* alpha-quartz silica (#154), under biaxial strain of +1.5% in the (11-20) plane: PBE+D3(BJ) calculated minimum direct band gap 5.992 eV [measured: unstrained SiO2 (P42/mnm): optical gap = 8.75 eV (single crystal, 290 K, optical absorption threshold)]
* monoclinic SnY2SiO7 (#8): MACE-MPA-0 (machine-learned potential) lowest optical-branch frequency at the BZ center (negative for an imaginary mode) 99.72 cm^-1
* wurtzite magnesium telluride (#186), under biaxial strain of -4.5% in the (0001) plane: DFT-PBE calculated minimum direct band gap 2.275 eV [measured: unstrained MgTe (β, wurtzite, P63mc): band gap = 3.49 eV (direct)]
* rhombohedral NbTaAg2O6 (#146), under biaxial strain of +2% in the (0001) plane: DFT-PBEsol εzz (z normal to the (0001) plane) -2.160 %
* orthorhombic Zr3CN2 (#71), -2% strain applied along the [001] axis: DFT-PBEsol cell length a 3.267 Å, lattice parameter b 4.591 Å, lattice parameter c 9.541 Å, theoretical density 7.280 g cm⁻³, average nearest-neighbour interatomic distance 2.273 Å, minimum distance from N to its nearest neighbors 2.271 Å
* rhombohedral Zr2SiN4 (#160): SevenNet-0 (machine-learned potential) enthalpy of formation -1.18 eV per atom
* LiCu3O2 (R-3m): DFT-PBE lowest optical-branch frequency at the BZ center (negative for an imaginary mode) 73.77 cm^-1
* monoclinic ordered Cs0.5Rb1.5Se3 (#8): revPBE harmonic average of the effective mass of holes over crystal directions 1.627 m_0
* monoclinic VTaO5 (#11), under biaxial strain of -2% in the (100) plane: DFT-PBE calculated energy band gap 1.72 eV
* tetragonal AuNaCs2Cl6 (#139), pressurized to 6 GPa: DFT-PBE cell length a 6.894 Å, lattice parameter c 10.75 Å, theoretical density 4.541 g cm⁻³, average nearest-neighbour interatomic distance 2.587 Å, minimum distance from Cs to its nearest neighbors 3.452 Å, d_max from Cs to its first coordination shell 3.630 Å
* rhombohedral CuAgI2 (#166): DFT-PBEsol calculated energy band gap 0.00 eV
* LiMoS2 (R-3m): PET-OMAD-S (machine-learned potential) volume per atom 14.8 Å3/atom [measured: LiMoS2 (P-1): volume = 15.02 Å³/atom (diffraction)]